DFT results

Ni3Cu (Pmm2, no. 25) by LDA => volume 10 Å³/atom
VSn (I4/mmm, no. 139) by r2SCAN => volume 19 Å³/atom
In3Ga2As5 (C2, no. 5), (100)-plane biaxial strain: -1.2% by r2SCAN => volume 26 Å³/atom
In2Al5P3As4 (R3m, no. 160), pressure: 2 GPa by GFN1-xTB (tight binding) => volume 22 Å³/atom
MnPtCu2 (P4/mmm, no. 123) by PBEsol => volume 13 Å³/atom
BaCu2InSe3S (Cm), -3% uniaxial strain along [010] by PBEsol => volume 24 Å³/atom
C5H5FIN (P21/m, no. 11) by r2SCAN+D3(BJ)-ATM+SOC => volume 14 Å³/atom
BaGe2As2 (P42mc, no. 105) by SOGGA11 => volume 27 Å³/atom; vs lab value: volume = 26.26 Å³/atom (diffraction)